DFT results

## tetradymite-type Sb₂Te₂Se (space group R3̄m)
HSE06 results
remark: without spin-orbit coupling
calculated E_g: 0.36 eV
measured: band gap 0.34 eV (296 K, optical transmission)

## AgZnGaS₃ (space group I4̄2d)
evGW0 results
calculated E_g: 2.70 eV

## monoclinic wolframite scandium niobate
G0W0 with spin-orbit coupling results
calculated E_g: 5.48 eV
measured: band gap 4.8 eV (monoclinic wolframite-type, powder, UV-vis diffuse reflectance)

## Ru₂Ge₃ (space group P4̄c2)
r2SCAN results
calculated E_g: 0.46 eV
measured: band gap 0.34 eV (tetragonal high-temperature phase, high-temperature phase, gap derived from resistivity, resistivity vs temperature)

## NbSe₄ (space group P4/mcc)
r²SCAN+rVV10 results
calculated E_g: 0.00 eV

## BiCuOSe (space group P4/nmm)
HSE06 results
calculated E_g: 1.13 eV
measured: band gap 0.8 eV (ZrSiCuAs type, approximate)

## stibnite-type BiSbSe₃
HSE06 results
calculated E_g: 1.31 eV

## Ge4TeSe3 (space group R3m)
HSE06 results
calculated E_g: 0.36 eV